crystal  symmetry  system  lab value  method  average volume per atom [Å^3/atom]
Nb₃Cr  Immm  -  -  HSE06 hybrid DFT  16
half-Heusler ZrIrAs  -  -  -  GGA-PBEsol  19
Ru2Ge  Immm  -  -  AM05  14
YPd₇  Fm-3m  -  -  GFN1-xTB (tight binding)  17
Cd₂ZnSTe₂  Imm2  -  -  PET-MAD-S 1.6 (machine-learned potential)  29
SrPtGa₃  I4mm  at 5 GPa  -  MACE-MPA-0 (machine-learned potential)  20
ordered Sn₀.₂₅Si₀.₇₅  P-3m1  +3% uniaxial strain along [0001]  -  GGA-PBEsol  24
InS  Pnnm  +0.5% biaxial strain in the (100) plane  unstrained InS (Pnnm): volume 23.29 Å³/atom (diffraction)  r²SCAN+rVV10  24